crystal	symmetry	system	method	average volume per atom [A^3/atom]	experimental value
Ge3Pb	R-3m	-	PBEsol	27	-
BN2Sc	R3m	-	r2SCAN	10	-
Al2BaSe4	I4/m	-	MACE-MPA-0 (machine-learned potential)	29	-
Cd4ZnS5	I-4m2	-	PBEsol	24	-
WRu2Cu	Fm-3m	-	HSE06	14	-
AuNi4	R-3m	at 8 GPa	PBEsol	12	-
BP	P63/mmc	-	PBEsol	10	BP (F-43m): volume = 11.68 Å³/atom (diffraction)
Fe2Nb9Ru	C2/m	-	BEEF-vdW	16	-
AsGeTe2Zr2	P-4m2	-	rVV10	23	-
BiIn2O6Sb	R3	-	LDA	14	-
Au4CuY	R3m	-	PET-MAD-S 1.6 (machine-learned potential)	19	-
Al3As2InP2	P3m1	-	PBEsol	23	-
ZnSnPAs	I212121	-	HISS	24	-
Bi2I2STe	P3m1	-	PET-MAD-S 1.6+D3(BJ) (machine-learned potential)	35	-
AgAl2Sc3Se8	R3m	-	PET-MAD-S 1.6 (machine-learned potential)	24	-
AuBi2Ga	R3m	at 6 GPa	r2SCAN	29	-
CdF6Li2	Fm-3m	-	LDA	12	-
Rh5Ni	P4/mmm	-	PBEsol	13	-
HfNbCN	P-6m2	-	PET-MAD-S 1.6 (machine-learned potential)	11	-
CuTaZn2	P4mm	-	HSE12	15	-
AgAsSc2Se2	I-4m2	-	r2SCAN+SOC	28	-
AlF5K2	P4/mmm	-	HSE06	17	volume = 16.45 Å³/atom (diffraction)
O2S	P1	at 0.5 GPa	r2SCAN+D3(BJ)-ATM	17	O2S (Aea2) at ambient pressure: volume = 18.45 Å³/atom (143 K, diffraction)
Sc2SeTe	P-6m2	-	SCAN	23	-